Simulation summary

## Pd₈Cu₂Ag (C2/m, No. 12)
r²SCAN results
atomic volume: 14.6 Å³ per atom

## Gd₄Zn₅Ge₆ (Cmc2₁, No. 36)
r²SCAN results
atomic volume: 20.2 Å³ per atom
measured: volume = 20.38 Å³/atom (diffraction)